Calculated properties

Q: What does optPBE-vdW give for a neutral Ir-on-Bi antisite in IrBiO₄ (P-1, No. 2) (calculated in a cell of 36 atoms)?
A: The average DOS within approximately ±0.4 eV of the Fermi level is 0.538 states/eV per atom.

Task: estimate the r2SCAN result for Ga<sub>7</sub>P<sub>3</sub>AsSb<sub>3</sub> (P1).
Answer: lattice constant a 4.087 Å, b lattice parameter 4.087 Å and c-axis lattice parameter 23.51 Å

Q: What does r2SCAN give for Cu<sub>2</sub>MgGeO<sub>4</sub> (I-4)?
A: The average volume per atom is 12 Å³/atom.

Task: estimate the r2SCAN result for Mo<sub>In</sub> in wurtzite InP (P6<sub>3</sub>mc) (substituted fraction x = 1/18).
Answer: total spin moment per cell 1 μB and maximum site-projected spin moment 0.669 μB

Task: estimate the HSE06 result for FeZrSb(11-20) (P6<sub>3</sub>mc) (6.5 Å thick layer) (remark: doubtful).
Answer: work function φ 3.9 eV

Task: estimate the HSE06 result for Ni<sub>6</sub>Co<sub>6</sub>FeMn (P-6).
Answer: average DOS within approximately ±0.4 eV of the Fermi level 0.386 states/eV per atom, spin polarization ratio near the Fermi energy -40.80 % and maximum site-projected spin moment 3.834 μB

Q: What does HSE06 give for Lu<sub>Pb</sub> in rock-salt PbSe (Fm-3m) (with 25% lutetium)?
A: The calculated maximum bandgap in the neighbourhood of the Fermi energy is 0.878 eV and the calculated energy gap between occupied and unoccupied states is 0.000 eV.
Experiment gives undoped PbSe (halite, Fm-3m) a band gap of 0.27 eV.

Q: What does LDA (VWN) give for SnMg<sub>3</sub>SSe<sub>3</sub> (Cm)?
A: The calculated energy band gap is 0.8 eV.

Task: estimate the PBEsol result for Ge<sub>Te</sub><sup>0</sup> (site 2 of 2) in La<sub>6</sub>GeBi<sub>2</sub>Te<sub>3</sub> (C2/m) (36-atom simulation cell).
Answer: average DOS within approximately ±0.4 eV of the Fermi level 0.344 states/eV per atom

Q: What does PBEsol give for CoO(10-10) (P6<sub>3</sub>mc) (4.7 Å thick layer) (remark: not the ground state)?
A: The γ<sub>surf</sub> is 0.4 J m⁻².

Task: estimate the PBEsol result for BiTiSe<sub>2</sub>(11-20) (P-6m2) (5.2 Å thick layer).
Answer: work function φ 4.4 eV

Task: estimate the PET-OMat-S (machine-learned potential) result for SmNi₂Si₂ (I4/mmm).
Answer: average volume per atom 15 Å³/atom
In the lab, it shows a volume of 15.30 Å³/atom (diffraction).